First-principles data

Formula & Space group & Case & observed & Method & Remark & Result \\
\hline
YAu$_{4}$Hg$_{2}$ & I4/mmm, No. 139 & - & - & DFT (PBEsol) & - & computed energy band gap 0.00 eV \\
TiPdAu$_{6}$ & C2/m, No. 12 & +2% uniaxial deformation along [100], cell otherwise fixed & - & r2SCAN meta-GGA & - & computed energy band gap 0.00 eV \\
Ce$_{3}$Te$_{4}$ & I-43d, No. 220 & - & ordered moment 0.66 μB (for Ce, 1.5 K, neutron powder diffraction) & PBEsol+SOC & - & max. atomic spin moment m$_{s}$ 1.025 μ_B; magnitude of the largest atomic orbital magnetic moment 1.049 μ_B \\
Pb$_{2}$VO$_{4}$ & I4/mmm, No. 139 & - & - & r2SCAN meta-GGA & - & near-Fermi-level density of states (DOS, window half-width ≈ 0.2 eV) 0.244 states/eV per atom; degree of spin polarisation around E$_{F}$ 99.96 %; max. atomic spin moment m$_{s}$ 1.066 μ_B \\
LiMgIr4Sn4 & Pmm2 & -1.5% biaxial strain in the (001) plane & - & r2SCAN meta-GGA & - & distance from magnesium to the furthest atom in its first coordination sphere 3.344 angstrom; out-of-plane strain normal to (001) 1.982 % \\
FeGa$_{3}$ & P4$_{2}$/mnm, No. 136 & +1.5% uniaxial deformation along [100], cell otherwise fixed & - & HLE17 & - & computed E$_{g}$^dir 0.835 eV \\
Cu2FeAlO4 & P-3m1 & +1% biaxial strain in the (10-10) plane & - & DFT (PBEsol) & doubtful & E(ε) − E(0) 2.078 meV/atom \\
Sr$_{2}$FeZnO$_{6}$ & Fm-3m, No. 225 & at p = 9 GPa & - & r2SCAN meta-GGA & - & mean atomic volume 11.0 Å3/atom \\
Hf$_{2}$W$_{2}$N$_{3}$ & Imm2, No. 44 & biaxially strained by -3% in the (010) plane, cell otherwise fixed & - & r2SCAN meta-GGA & - & near-Fermi-level density of states (DOS, window half-width ≈ 0.2 eV) 0.429 states/eV per atom; E(ε) − E(0) 56.28 meV/atom; direction-averaged in-plane stress σ$_{ip}$ (positive for tension) -27.20 GPa \\
CoPt3 & Pm-3m & -0.5% uniaxial strain along [001] & unstrained Co0.25Pt0.75 (Pm-3m): saturation moment per atom 0.61 μB & MS-PBEl & - & magnetic moment per atom 0.77 μB/atom \\
CaAsF & Cmcm, No. 63 & - & - & r2SCAN meta-GGA & - & computed energy band gap 0.00 eV \\
Mn5Hg & Cmmm & - & - & DFT (PBEsol) & - & speed of sound (longitudinal, polycrystalline) 5.436 km s⁻¹; polycrystalline transverse sound velocity 3.037 km s⁻¹; Θ$_{D}$ (elastic) 435.7 K \\
Nd$_{2}$S$_{2}$Te & I4/mmm, No. 139 & - & - & HSE06 hybrid DFT & - & magnetic moment per atom 1.20 μB/atom \\
Sr$_{2}$Pt$_{3}$LiAs$_{4}$ & P-4m2, No. 115 & in the Sr$_{2}$Pt$_{3}$LiSb$_{4}$ lattice & - & HSEsol & doubtful & near-Fermi-level density of states (DOS, window half-width ≈ 0.2 eV) 0.254 states/eV per atom \\
Mn$_{3}$Sn & P6$_{3}$/mmc, No. 194 & - & ordered moment 3 μB (for Mn, by neutron diffraction) & r2SCAN+rVV10 & - & near-Fermi-level density of states (DOS, window half-width ≈ 0.2 eV) 0.771 states/eV per atom; degree of spin polarisation around E$_{F}$ -51.26 %; max. atomic spin moment m$_{s}$ 3.724 μ_B \\
Hf$_{3}$Ti$_{2}$S$_{5}$Se$_{5}$ & Cm, No. 8 & biaxially strained by -1% in the (010) plane & - & BEEF-vdW & - & E(ε) − E(0) 1.184 meV/atom; direction-averaged in-plane stress σ$_{ip}$ (positive for tension) -0.674 GPa \\
Ba$_{2}$PdS & R-3m, No. 166 & - & - & PET-OMat-S (machine-learned potential) & - & mean atomic volume 34.7 Å3/atom \\
BaCaTa$_{2}$O$_{6}$ & P4/mmm, No. 123 & - & - & DFT (PBEsol) & - & mean atomic volume 13.1 Å3/atom \\
Hf3TiSe7Te & P3m1 & on the lattice of Hf3ZrSe7Te & - & TM & - & computed energy band gap 0.00 eV \\
CsRbLi$_{4}$As$_{2}$ & Pmm2, No. 25 & - & - & PBEsol0 & - & computed E$_{g}$^dir 1.892 eV \\
Ni$_{6}$In$_{2}$SnSb & Pmm2, No. 25 & - & - & PET-OMat-S (machine-learned potential) & - & bulk modulus B 123 GPa \\
Pt4In3Sn & Fmmm & on the lattice of Pt4In3Ga & - & HSE06 hybrid DFT & - & computed energy band gap 0.00 eV \\
LiGaO$_{2}$ & R-3m, No. 166 & - & - & r2SCAN meta-GGA & doubtful & hole effective mass (harmonic mean over directions) 1.407 mₑ \\
BaSrMg$_{2}$Ag$_{2}$ & Cmcm, No. 63 & - & - & PET-MAD-S 1.6 (machine-learned potential) & - & bulk modulus B 30 GPa \\